Compound & Space group & Case & measured & Functional & V/N [Å³ per atom] \\
\hline
Pb4Te2BrCl3 & Cm & - & - & DFT (LDA) & 30.2 \\
Sr2TiPbO6 & Fm-3m & - & - & DFT-PBEsol & 13.3 \\
TeSe$_2$ & No. 12 & biaxially strained by -1.5% in the (100) plane & - & HSE06+D3(BJ) & 29.2 \\
ZrWSn$_2$Se$_8$ & No. 12 & - & - & BEEF-vdW & 27.8 \\
SbRh$_3$ & No. 221 & - & - & r2SCAN+SOC & 15.2 \\
Sc$_2$ZrNbGe$_2$ & No. 115 & - & - & DFT-PBEsol & 19.3 \\
1T-MoTe$_2$ & - & - & MoTe2 (P63/mmc): volume = 24.96 Å³/atom (diffraction) & BEEF-vdW & 27.0 \\
ScBiAs$_2$Se$_4$Te$_2$ & No. 8 & - & - & PET-OMAD-S+D3(BJ) (machine-learned potential) & 24.5 \\
Ti$_4$MoCu$_3$ & No. 123 & - & - & DFT-PBEsol & 14.4 \\
Pb$_2$Zn$_2$Se$_3$Te & No. 5 & - & - & vdW-DF & 35.0 \\
TaIrCu & No. 44 & - & - & DFT-r2SCAN & 14.5 \\
Hf2Pt2ZnHg & C2/m & +1.6% biaxial strain in the (001) plane & - & DFT (LDA) & 17.2 \\